Computed values

Hg3Bi2S2Cl8 (C2/m) by r2SCAN+D3 -> unit-cell parameter a 13.025 Å, b 7.428 Å, length of lattice vector c 9.296 Å, β 117.21 deg; vs experiment: a = 12.938, b = 7.383, c = 9.261 Å (on the paper's own axes)
cubic BAs (F-43m) by HSEsol -> unit-cell parameter a 4.747 Å; vs experiment: a = 4.78 Å (powder X-ray diffraction)
zinc-blende aluminum antimonide by r2SCAN+rVV10 -> vL 4.87 km/s, transverse sound velocity 2.76 km/s, Debye temperature θD 295 K; vs experiment: longitudinal speed of sound 4.85 km/s (298 K), transverse speed of sound 2.84 km/s, Debye temperature 292 K (zincblende, 300 K)
Cs2Hg3I8 (Cm) by HSE06, corrected for spin-orbit coupling (remark: it relaxed far from the starting structure) -> formation energy from the elements -0.8 eV atom⁻¹